Formula & Symmetry & System & Method & Remark & Result & measured \\
\hline
Cl2 Hg1 Pb2 S2 & C2/m & +1% biaxial strain in the (001) plane & HSE06 & - & theoretical direct gap Eg,dir 3.253 eV; E_strain 0.800 meV/atom; direction-averaged in-plane stress σip (positive for tension) 0.483 GPa & - \\
calcium pyrotantalate & Fd3̄m & +1% uniaxial strain along [110] & PBEsol & - & theoretical direct gap Eg,dir 2.342 eV & - \\
Mo1 Nb1 Pt6 & P4/mmm & - & PBEsol & - & a 3.940 Å; cell parameter along the c axis 7.868 Å; volumetric mass density 18.48 g/cm3; avg. NN distance rNN 2.782 Å; shortest Nb–X distance (X in the first shell) 2.781 Å; longest Nb–X distance (X = first-shell neighbor) 2.786 Å & - \\
L12 TiNi₃ & Pm3̄m & - & LDA & doubtful: it includes the strain energy of another functional's geometry & total energy with respect to the P63/mmc structure 18.37 meV/atom & - \\
Nb1 O7 Sb3 & C222₁ & - & r2SCAN & doubtful: it includes the strain energy of another functional's geometry & enthalpy of formation -1.80 eV atom⁻¹ & - \\
Hg2 Pb1 Se4 Zn1 & Pm & - & PBEsol & - & cell volume per atom 29.1 A^3/atom & - \\
O6 Rb1 Rh3 & C2/m & - & PET-OMat-S (machine-learned potential) & - & cell volume per atom 16.5 A^3/atom & - \\
3R-MoSe2 & R3m & -1% uniaxial strain along [0001] & GFN1-xTB (tight binding) & doubtful: it relaxed to a cell whose proportions differ from the given one's by over 8% & electron effective mass 0.93 m₀ & MoSe2 (1H monolayer, P63/mmc): electron mass 0.8 m_e (monolayer, temperature dependence of Shubnikov-de Haas oscillation amplitude) \\
Cu1 Ga3 Y2 Zn4 & P4̄m2 & - & r2SCAN & - & enthalpy of formation -0.47 eV atom⁻¹ & - \\
GaSe2 & P1 & +2.4% uniaxial strain along [100] & PBEsol & - & electron effective mass 0.16 m₀ & - \\
Se5 Ta1 & Cmcm & - & r2SCAN+D3(BJ)-ATM & - & cell volume per atom 25.0 A^3/atom & - \\
Sr2LuBiO6 & C2/m & - & MACE-MPA-0 (machine-learned potential) & - & incompressibility 124 GPa & - \\
NaTaI6 & C2/m & - & HSE06+D3 & - & a 7.581 Å; lattice parameter b 12.46 Å; cell parameter along the c axis 7.324 Å; volumetric mass density 4.916 g/cm3; avg. NN distance rNN 2.786 Å; conventional-cell β 109.5 degrees & - \\
Co2 Mn1 Pd1 Ru2 & P4mm & - & SevenNet-l3i5 (machine-learned potential) & not the ground state; without LO-TO splitting & highest optical phonon frequency at Γ 380 cm^-1 & - \\
C₇H₁₂Cl₆N₆O₆ & C2 & at 2 GPa & r2SCAN0 & - & theoretical direct gap Eg,dir 6.319 eV & - \\
Pb1 S2 Sn4 Te3 & I4/mmm & - & PBEsol & - & cell volume per atom 28.8 A^3/atom & - \\
Fe2 Sn1 & P3̄m1 & spins alternating (11-20) planes & PBEsol & - & DOS near EF (about ±0.4 eV) 1.190 states/eV per atom; largest single-site spin moment (m_max) 2.569 μB; relative energy vs. the run started from ferromagnetic order 74.20 meV per Fe atom & - \\
Sc4CPb2 & I4/mmm & - & OFR2 & - & cell volume per atom 21.2 A^3/atom & - \\
Ag2InSbSe4 & F222 & - & HSE06 & - & DOS near EF (about ±0.4 eV) 0.173 states/eV per atom & - \\
Cd1 S4 Sn3 & Pm3̄m & - & PET-OMat-S (machine-learned potential) & - & longitudinal wave speed cL in a polycrystal 4.260 km s⁻¹; speed of sound (shear waves, polycrystal) 2.287 km s⁻¹; Debye temperature ΘD from the average sound velocity 263.4 K & - \\
Mg2 Pb3 Se5 & R3̄m & -1% biaxial strain in the (11-20) plane & PBEsol & - & cell volume per atom 24.8 A^3/atom & - \\
B2 Co1 Fe1 & Amm2 & +3% biaxial strain in the (100) plane & PBEsol & - & cell volume per atom 7.9 A^3/atom & - \\
C₃₆H₃₀N₄ & P1̄ & - & rVV10 & - & lattice parameter b 9.381 Å; cell parameter along the c axis 10.63 Å; volumetric mass density 1.291 g/cm3; avg. NN distance rNN 1.169 Å; shortest H–X distance (X in the first shell) 1.088 Å; longest H–X distance (X = first-shell neighbor) 1.102 Å & a = 6.993, b = 9.675, c = 10.909 Å (single crystal, 296 K, single-crystal X-ray diffraction, on the paper's own axes) \\
Au1 Ni7 Sn8 & P3̄m1 & - & revTPSS & - & theoretical energy band gap 0.00 eV & - \\